MS0 predicts that Hf3Ti2Se9Te [P3m1] has a density of states within about 0.4 eV of the Fermi level of 0.206 states/eV per atom. TPSS predicts that C4 Sn3 [C2/m] has a density of states within about 0.4 eV of the Fermi level of 0.091 states/eV per atom. When Ba1 Ge2 Mn2 (I4/mmm) is measured, the ordered moment is 3.6 μB (for Mn, roughly, at 2 K, by neutron diffraction). r2SCAN meta-GGA predicts that Ba1 Ge2 Mn2 [I4/mmm] (ferromagnetic (100) sheets with alternating magnetization) has a density of states within about 0.4 eV of the Fermi level of 0.451 states/eV per atom and a largest spin moment on one atom of 3.843 μB. r²SCAN-L gives Co1 Cu2 S3 [Pmmn] (under uniaxial strain of +1% in the [001] direction) a density of states within about 0.4 eV of the Fermi level of 0.666 states/eV per atom. TM predicts that Bi1 N2 Sc3 [P6₃/mmc] has a density of states within about 0.4 eV of the Fermi level of 0.374 states/eV per atom. SOGGA predicts that Co1 Cu1 Na1 Se1 Te1 [P3m1] has a density of states within about 0.4 eV of the Fermi level of 0.852 states/eV per atom, a spin polarisation near the Fermi level of -37.36 % and a largest spin moment on one atom of 1.663 μB. HSE06 hybrid DFT predicts that Co6 Fe5 In1 [Immm] has a density of states within about 0.4 eV of the Fermi level of 0.150 states/eV per atom, a spin polarisation near the Fermi level of 51.53 % and a largest spin moment on one atom of 3.260 μB. r²SCAN+SOC gives Bi2 P2 Ti3 Zr1 [P3̄m1] (P3m1 configuration, 4% heteroatomic pairs) (remark: doubtful: a label or description may not fit the structure that was computed) a density of states within about 0.4 eV of the Fermi level of 0.492 states/eV per atom. HSE12s predicts that Au3 Mg1 Ni3 Sc5 [Imm2] has a density of states within about 0.4 eV of the Fermi level of 0.496 states/eV per atom. HSEsol predicts that TiRh [Pmma] has a density of states within about 0.4 eV of the Fermi level of 0.627 states/eV per atom. PBEsol+SOC predicts that S3 Se1 Sn1 V1 [P3m1] has a density of states within about 0.4 eV of the Fermi level of 0.544 states/eV per atom and a largest orbital moment on one atom, in size of 0.019 μB. In the lab, unstrained B2 Mn1 (P6/mmm) shows an ordered moment of 2.6 μB (for Mn, 77 K). r2SCAN meta-GGA predicts that B2 Mn1 [P6/mmm] (under uniaxial strain of +2.4% in the [0001] direction) has a density of states within about 0.4 eV of the Fermi level of 0.152 states/eV per atom, a largest spin moment on one atom of 3.088 μB, an orbital moment of the most magnetic element of 0.004 μB, an energy relative to the unstrained cell of 4.037 meV/atom and a uniaxial stress, positive in tension of 6.602 GPa. DFT-LDA gives LiAgCu4Ga2S8 [Amm2] (+1% biaxial strain in the (010) plane) a density of states within about 0.4 eV of the Fermi level of 0.640 states/eV per atom. WC gives Ca1 Fe1 Ge1 O6 Sr1 [P4/nmm] a density of states within about 0.4 eV of the Fermi level of 0.209 states/eV per atom, a spin polarisation near the Fermi level of -44.49 % and a largest spin moment on one atom of 2.748 μB. OFR2 gives Pt2Ta2SSe7 [P3m1] a density of states within about 0.4 eV of the Fermi level of 0.337 states/eV per atom. optB86b-vdW gives Ir1 Mn5 [Cmmm] a density of states within about 0.4 eV of the Fermi level of 1.187 states/eV per atom and a largest spin moment on one atom of 3.102 μB.